Q: What does PBEsol+D3 give for BrKO$_3$ [R3m] (-3% biaxial strain in the (0001) plane) (remark: doubtful: it relaxed to a cell whose proportions differ from the given one's by over 8%)?
A: The direction-averaged hole mass m$_h$ (harmonic mean) is 0.748 m_e, the total energy per atom referenced to zero strain is 6.059 meV per atom and the average in-plane normal stress (+ tensile, − compressive) is -2.184 GPa.

Task: estimate the DFT (PBE) result for Al$_2$LuO$_6$Y [P4/mmm].
Answer: cell volume per atom 10.1 Å^3/atom

Q: What does revPBE+D3(BJ) give for Se [Pbam]?
A: The cell volume per atom is 21.5 Å^3/atom.
Measurements on Se (P21/c) find a volume of 29.25 Å³/atom (150 K, diffraction).

Q: What does revPBE+D3(BJ) give for Al$_6$Si [C2/m] (remark: doubtful: it includes the strain energy of another functional's geometry)?
A: The E$_{form}$ is 0.04 eV/atom.

Q: What does DFT-LDA give for WSTe [R3m] (at 2 GPa)?
A: The cell volume per atom is 19.6 Å^3/atom.

Q: What does r2SCAN meta-GGA give for Co$_2$O$_7$Ru$_2$ [Fd$\bar{3}$m]?
A: The largest on-site spin moment is 2.770 μB.

Q: What does RPBE give for a sheet of Zr4S5Se3?
A: The calculated band gap is 0.59 eV.

Q: What does LAK give for Ga$_2$InO$_6$Y [P$\bar{3}$m1] (+3% biaxial strain in the (0001) plane)?
A: The calculated E$_g$^dir is 2.952 eV.

Q: What does DFT (PBE) give for I$_6$PbSnTl$_2$ [P4/mmm]?
A: The cell volume per atom is 50.2 Å^3/atom.

Q: What does DFT (PBE) give for K3SbTe4 [R3c]?
A: The cell volume per atom is 40.7 Å^3/atom.

Task: estimate the DFT (PBEsol) result for SrPbRu2O6 [Amm2] (+2.4% biaxial strain in the (001) plane).
Answer: N(E) within ~0.2 eV of E$_F$ 0.535 states/eV per atom, total energy per atom referenced to zero strain 13.38 meV per atom and average in-plane normal stress (+ tensile, − compressive) 7.644 GPa

Q: What does DFT-LDA give for CdCrSe$_2$ [R3m]?
A: The N(E) within ~0.2 eV of E$_F$ is 0.509 states/eV per atom, the Fermi velocity averaged over the Fermi surface is 3.084 10⁵ m/s, the spin polarization around the Fermi energy is 100 % and the largest on-site spin moment is 3.688 μB.